Simulation summary

PBEsol+D3(BJ) run on Sr3PBi (space group No. 221) finished: volume per atom = 35.5 Å^3/atom
PBE run on LiHSbNbO6 (space group No. 146) finished: volume per atom = 9.9 Å^3/atom
r²SCAN run on CaWO3 (calcium tungsten oxide) (space group No. 221) finished: volume per atom = 12.3 Å^3/atom
PBEsol run on ReMoO6 (rhenium molybdenum oxide) (space group No. 123), biaxially strained by +2% in the (001) plane finished: volume per atom = 14.0 Å^3/atom
revPBE run on TiO2 (titanium oxide) (space group No. 180) finished: volume per atom = 20.3 Å^3/atom [lab value: TiO2 (P42/mnm): volume 10.39 Å³/atom (diffraction)]
LDA run on B2NP (space group No. 187) finished: volume per atom = 11.7 Å^3/atom
PBE run on GeSn5N8 (space group I-4) finished: volume per atom = 14.7 Å^3/atom
GFN1-xTB (tight binding) run on Ge5Si2C (space group No. 156), biaxially strained by -0.5% in the (0001) plane finished: volume per atom = 20.8 Å^3/atom
r²SCAN run on PbGe (lead germanide) (space group No. 119) finished: volume per atom = 25.6 Å^3/atom
PET-OMAD-S (machine-learned potential) run on ordered Sn0.2Ge0.8Se0.2Te0.8 (space group No. 8), biaxially strained by +1% in the (010) plane finished: volume per atom = 26.6 Å^3/atom
SevenNet-l3i5 (machine-learned potential) run on TiPtSi (titanium platinum silicide) (space group No. 62) finished: volume per atom = 15.0 Å^3/atom
PET-MAD-S 1.6 (machine-learned potential) run on ordered LiTa0.5Nb0.5O3 (space group No. 146) finished: volume per atom = 10.5 Å^3/atom
r²SCAN+D3(BJ) run on ordered Ga0.875Al0.125P (space group No. 115), biaxially strained by -2.4% in the (001) plane finished: volume per atom = 19.5 Å^3/atom
SevenNet-0 (machine-learned potential) run on Nb2S5 (niobium sulfide) (space group No. 139) finished: volume per atom = 34.5 Å^3/atom
PBEsol run on K2LiFeH6 (potassium lithium iron hydride) (space group No. 123) finished: volume per atom = 11.3 Å^3/atom
PBE run on intermetallic Er12Mn2Sn3 (space group No. 139) finished: volume per atom = 26.6 Å^3/atom